First-principles data

Crystal & Symmetry & Case & Theory & Remark & Maximum zone-center phonon frequency (no LO-TO splitting) [cm^-1] & experiment \\
\hline
RbPF6 & R-3 & - & r2SCAN & without LO-TO splitting & 805 & - \\
magnesium plumbide (Mg$_2$Pb) & Fm$\bar{3}$m, no. 225 & - & r2SCAN & without LO-TO splitting & 216 & - \\
rock-salt zinc telluride & - & - & PET-OMat-S (machine-learned potential) & without LO-TO splitting & 42 & ZnTe (F-43m): highest zone-centre phonon = 176.8 cm⁻¹ (inelastic neutron scattering at room temperature) \\
rock-salt barium oxide & Fm$\bar{3}$m, no. 225 & at 1 GPa & PBEsol & without LO-TO splitting & 103 & BaO (Fm-3m) at ambient pressure: highest zone-centre phonon = 146 cm⁻¹ (infrared TO mode) \\
ordered AlP$_{0.5}$As$_{0.25}$Sb$_{0.25}$ & Pmm2, no. 25 & at 8 GPa & GFN1-xTB (tight binding) & without LO-TO splitting & 495 & - \\
VZrN & Pmn2$_1$, no. 31 & - & MACE-MPA-0 (machine-learned potential) & without LO-TO splitting & 454 & - \\
MgTa & Pm$\bar{3}$m, no. 221 & - & EAM (force field) & without LO-TO splitting & 319 & - \\
ordered LiTa$_{0.5}$Nb$_{0.5}$S$_3$ & R3, no. 146 & - & SevenNet-0 (machine-learned potential) & without LO-TO splitting & 378 & - \\
lithium bismuthate (LiBiO$_3$) & R$\bar{3}$c, no. 167 & - & MACE-MPA-0 (machine-learned potential) & without LO-TO splitting & 635 & - \\
Li3Zn & Fm-3m & - & PW91 & without LO-TO splitting & 364 & - \\
ordered KCl$_{0.5}$Br$_{0.5}$ & R$\bar{3}$m, no. 166 & uniaxially strained by -1.5% along [11$\bar{2}$0] & PBE & without LO-TO splitting & 144 & - \\
Pb$_2$KPCl$_2$ & P$\bar{6}$m2, no. 187 & at 8 GPa & PBEsol & without LO-TO splitting & 283 & - \\
ZrC & P63/mmc & at 5 GPa & PET-OMat-S (machine-learned potential) & without LO-TO splitting & 612 & - \\
BiCu2Sn & Pmmn & - & PET-OMat-S (machine-learned potential) & without LO-TO splitting & 203 & - \\
CoTi & Pm$\bar{3}$m, no. 221 & - & PET-OMat-S (machine-learned potential) & without LO-TO splitting & 219 & - \\
aluminum fluoride (AlF$_3$) & Pm$\bar{3}$m, no. 221 & under biaxial strain of +1.5% in the (111) plane & PBEsol & without LO-TO splitting & 640 & - \\
Pb$_2$La & P6/mmm, no. 191 & - & PBE & without LO-TO splitting & 83 & - \\
B1 rubidium chloride & - & - & PBE & without LO-TO splitting & 103 & RbCl (Fm-3m): highest zone-centre phonon = 118 cm⁻¹ (film, far-infrared transmission) \\
δ-TiH2 & Fm-3m & +2.4% uniaxial strain along [111], other dimensions held & PET-MAD-S 1.6 (machine-learned potential) & without LO-TO splitting & 1307 & - \\
Zn$_2$C & Fm$\bar{3}$m, no. 225 & - & PBEsol & without LO-TO splitting & 272 & - \\
indium suboxide (In$_2$O) & Pn$\bar{3}$m, no. 224 & - & PET-MAD-S 1.6 (machine-learned potential) & without LO-TO splitting & 375 & - \\
In2GaAsSb2 & P3m1 & at 1.5 GPa & PBE & without LO-TO splitting & 210 & - \\
AgKGeF$_6$ & F$\bar{4}$3m, no. 216 & - & PET-MAD-S 1.6 (machine-learned potential) & without LO-TO splitting & 616 & - \\
ordered Cd$_{0.5}$Zn$_{0.5}$Se & R3m, no. 160 & - & LDA & without LO-TO splitting & 236 & - \\
cubic barium zirconate & - & at 3 GPa & rigid-ion Morse (force field) & without LO-TO splitting & 847 & BaZrO3 (cubic perovskite, Pm-3m) at ambient pressure: highest zone-centre phonon = 520 cm⁻¹ (ceramic, IR spectroscopy) \\
tantalum pentoxide (Ta$_2$O$_5$) & Cmmm, no. 65 & ε = +2% along [010], all other strain components zero & LDA & without LO-TO splitting & 841 & - \\
Sn$_2$MgTeO$_6$ & Fm$\bar{3}$m, no. 225 & - & SevenNet-l3i5 (machine-learned potential) & without LO-TO splitting & 761 & - \\
ordered Ta$_{0.25}$Nb$_{0.75}$N & Pm, no. 6 & - & PBE & without LO-TO splitting & 604 & - \\
ordered SnGe$_{1.5}$Si$_{0.5}$N$_4$ & Cm, no. 8 & under biaxial strain of +1.5% in the (001) plane & PET-OMAD-S (machine-learned potential) & without LO-TO splitting & 836 & - \\
titanium nitride (TiN) & - & +1.5% (110) biaxial strain, out-of-plane dimension fixed & PBE & without LO-TO splitting & 482 & - \\
ordered Hg$_{0.5}$Zn$_{0.5}$Te & R3m, no. 160 & under biaxial strain of +2.4% in the (0001) plane & PBEsol & without LO-TO splitting & 173 & - \\
HgAs$_2$O$_6$ & P$\bar{3}$1m, no. 162 & +2.25% (0001) biaxial strain, out-of-plane dimension fixed & PET-OMat-S (machine-learned potential) & without LO-TO splitting & 667 & - \\